| formula | space group | system | functional | remark | volume per atom [Å^3/atom] | experiment |
|---|---|---|---|---|---|---|
| WSeS | P-3m1 | +2.4% [1-100] uniaxial strain | PET-OMat-S+D3(BJ) (machine-learned potential) | - | 19.0 | - |
| SnTl<sub>2</sub>F<sub>6</sub> | P-3m1 | - | GGA-PBE | - | 18.2 | - |
| YLa<sub>3</sub>O<sub>6</sub> | Cm | -1% isotropic strain within the (001) plane | GGA-PBEsol | - | 15.1 | - |
| Hg<sub>3</sub>Pb<sub>3</sub>S<sub>3</sub>TeSe<sub>2</sub> | P31m | - | GGA-PBEsol | - | 31.5 | - |
| AlGdO<sub>3</sub> | R-3c | +1% [1-100] uniaxial strain | MACE-MPA-0+D3(BJ) (machine-learned potential) | - | 10.3 | unstrained AlGdO3 (Pnma): volume = 10.38 Å³/atom (295 K, diffraction) |
| ScLuO<sub>3</sub> | P3m1 | - | LAK | - | 12.3 | - |
| Ti2Co3Al3 | P-4m2 | +1.5% biaxial strain in the (001) plane | EAM (force field) | doubtful: it relaxed to a cell whose proportions differ from the given one's by over 8% | 14.8 | - |
| GeTaCSn | Pmm2 | - | r²SCAN | - | 19.5 | - |
| CuAgRbBr<sub>4</sub> | P4<sub>2</sub>/mmc | +2% isotropic strain within the (100) plane | GGA-PBEsol | - | 35.2 | - |
| TiTa<sub>5</sub>C<sub>6</sub> | C2/m | - | r²SCAN | - | 11.0 | - |
| Ga<sub>2</sub>BAs<sub>3</sub> | P3m1 | - | GGA-PBE | - | 20.6 | - |
| FePtNi6 | P4/mmm | +2% uniaxial strain along [110] | GGA-PBE | - | 11.8 | - |
| HfSiO4 | Cmmm | - | PET-OMat-S+D3(BJ) (machine-learned potential) | - | 10.2 | HfSiO4 (I41/amd): volume = 10.73 Å³/atom (diffraction) |
| TiZrPb<sub>2</sub>O<sub>6</sub> | Amm2 | - | PW91 | - | 14.2 | - |
| CrTi<sub>6</sub>C<sub>4</sub>Al | P-6m2 | - | PET-OMat-S (machine-learned potential) | - | 12.4 | - |
| SnMg<sub>4</sub>SiO<sub>8</sub> | P3m1 | +0.5% [0001] uniaxial strain | GGA-PBEsol | - | 11.3 | - |